Computed values

Task: estimate the DFT-r2SCAN result for LiCa2Zn (Fm-3m).
Answer: r2SCAN logarithmically averaged phonon energy ħω_log 12.1 meV, clean-limit London penetration depth (r2SCAN) 48 nm, r2SCAN superconducting coherence length in the clean limit 5028 nm and electron–phonon coupling constant times mean square phonon energy in r2SCAN 106 meV²

Q: What does r²SCAN+U give for CrSbO3 (R3m)?
A: The calculated Eg is 2.85 eV.

Task: estimate the diffusion Monte Carlo on cohesion (with LDA's fixed nodes) result for anti-Ruddlesden-Popper Ca4Sb2O (I4/mmm).
Answer: DMC atomization energy per atom 4.00 eV/atom

Task: estimate the DFT-HSE06 result for NaAgHgO2 (Cc).
Answer: calculated Eg (direct) 1.85 eV

Task: estimate the DFT-HSE06 result for BaHgSe2 (C2/m).
Answer: calculated Eg 2.29 eV
Measurements on BaHgSe2 (Pmc21) find a band gap of 1.56 eV (optical diffuse reflectance spectroscopy).

Task: estimate the DFT-r2SCAN result for AgP2O6 (Pmc21).
Answer: V/N 18.0 Å3/atom

Q: What does DFT-r2SCAN give for BaPr2NiO5 (Immm)?
A: The bulk modulus B0 is 129 GPa.

Task: estimate the BEEF-vdW result for Sc2Pt2In (P4/mbm) (compare: elements).
Answer: BEEF-vdW formation energy -1.019 eV/atom and formation energy uncertainty from the BEEF-vdW ensemble 0.126 eV/atom

Task: estimate the r²SCAN+rVV10 result for CsCoSe2 (Immm).
Answer: largest atomic magnetic moment 2.26 μB, magnetization 0.00 T and ferromagnetic stabilization energy relative to the lowest competing magnetic order -45 meV per magnetic atom

Q: What does r²SCAN+U, with Eu²⁺ and U = 5 eV give for Eu2HF3 (P-62m)?
A: The lowest-lying empty 4f level position calculated with r2SCAN + Hubbard U is 12.6 eV and the energy position of the topmost occupied 4f state from r²SCAN+U is 2.3 eV.

Q: What does r²SCAN+U give for LiVO2F2 (P2/c)?
A: The calculated Eg is 3.53 eV.

Task: estimate the r²SCAN+rVV10 result for Ag2PbSiS4 (I-42m).
Answer: calculated Eg 0.89 eV
In the lab, Ag2PbSiS4 (orthorhombic) shows a band gap of 1.87 eV.

Task: estimate the DFT-PBE result for BaCoF4 (Cmc2_1).
Answer: ρ 4.85 g/cm³, energy above the convex hull of competing phases -4 meV atom⁻¹ and atomization energy per atom 4.73 eV/atom
Experiment gives BaCoF4 (Cmc21) a density of 4.98 g/cm³ (single crystal).

Task: estimate the r²SCAN+rVV10 result for Cs2TlBiCl6 (Fm-3m).
Answer: calculated Eg (direct) 2.16 eV

Q: What does DFT-r2SCAN give for Cu2SiS3 (Imm2)?
A: The ρ is 3.99 g/cm³, the energy above the convex hull of competing phases is 17 meV atom⁻¹ and the atomization energy per atom is 4.09 eV/atom.
In experiments on Cu2SiS3 (wurtzite, P63mc), the density is 3.81 g/cm³ (high-temperature modification).

Task: estimate the r²SCAN+U result for Ba4Cr2WMoO12 (R-3m).
Answer: ΔHf -2.75 eV/atom

Q: What does DFT-r2SCAN give for Nb2O5 (Cmmm) (no spin)?
A: The calculated Eg (direct) is 2.69 eV.
In the lab, Nb2O5 (orthorhombic, Pbam) shows a band gap of 3.5 eV.

Q: What does r²SCAN+D4 give for SiCH6Br2 (Cm)?
A: The ρ is 2.22 g/cm³ and the energy above the convex hull of competing phases is 148 meV atom⁻¹.

Q: What does DFT-r2SCAN give for NbGa2 (Cmmm)?
A: The net spin moment is 0.00 μB per atom.

Q: What does DFT-r2SCAN give for Sb2O3 (P21/c)?
A: The ΔHf is -1.36 eV/atom.
When Sb2O3 (phase not stated) is measured, the formation enthalpy is -708.8 kJ/mol (298 K).

Task: estimate the r²SCAN+U result for FeOsF8 (C2/m).
Answer: V/N 13.1 Å3/atom

Q: What does r²SCAN+rVV10 give for Cr2CCl2 (P6_3/mmc)?
A: The ρ is 4.18 g/cm³, the energy above the convex hull of competing phases is 141 meV atom⁻¹ and the atomization energy per atom is 4.31 eV/atom.

Q: What does DFT-r2SCAN give for V2ClF3 (R-3m)?
A: The V/N is 16.3 Å3/atom.

Q: What does DFT-PBE give for Ca2Hf5O12 (P1)?
A: The net spin moment is 0.00 μB per atom.

Task: estimate the DFT-PBE result for SnS2 (P-3m1).
Answer: V/N 27.6 Å3/atom

Task: estimate the r²SCAN+rVV10 result for BiMoI4Br2 (C2).
Answer: calculated Eg 2.20 eV

Task: estimate the DFT-r2SCAN result for Li3NiH6 (Fm-3m).
Answer: ΔHf -0.25 eV/atom

Q: What does r²SCAN+rVV10 give for Ag2TcBr6 (R-3)?
A: The largest atomic magnetic moment is 2.15 μB, the magnetization is 0.00 T and the ferromagnetic stabilization energy relative to the lowest competing magnetic order is -19 meV per magnetic atom.

Task: estimate the DFT-r2SCAN result for EuB2O3F2 (Pmn2_1).
Answer: ρ 5.52 g/cm³, energy above the convex hull of competing phases 50 meV atom⁻¹ and atomization energy per atom 6.22 eV/atom

Q: What does DFT-r2SCAN give for ZrFeCo (Imma)?
A: The ΔHf is -0.21 eV/atom.

Task: estimate the the RPA on the volume (on PBEsol's orbitals) result for jadeite (NaAlSi2O6) (C2/c).
Answer: RPA equilibrium volume 10.17 Å3/atom
Experimentally, it has a volume of 10.06 Å³/atom (diffraction).

Q: What does DFT-PBE give for MgZn(TeO3)2 (R3)?
A: The ΔHf is -1.43 eV/atom.